Calculated properties

Formula	Symmetry	System	Functional	Remark	Result	expt.
BiNbO4	P-1	substitutional Au on the Nb site (site 1 of 2), on 1 of 4 sublattice sites	HSE03	doubtful	calculated widest band gap in the vicinity of the Fermi level 1.761 eV	BiNbO4 (P-1): optical gap = 3.36 eV (at an unstated temperature, by diffuse reflectance, on a polycrystal)
YAu6Al	C2/m	neutral Al vacancy, 32-atom cell	r2SCAN meta-GGA	-	N(E) within ~0.4 eV of EF 0.329 states/eV per atom	-
MgPb3S4	R-3m	(11-20) facet, 6.1 Å thick	HSE06 hybrid DFT	-	mean NN distance 2.599 Å; extent of the slab's atomic coordinates along the surface normal 4.148 Å; minimum nearest-neighbour distance 2.358 Å	-
Ag2GaBO4	I-4	(100) facet, 4.8 Å thick	HSE06 hybrid DFT	-	surface energy σ 0.50 J/m²	-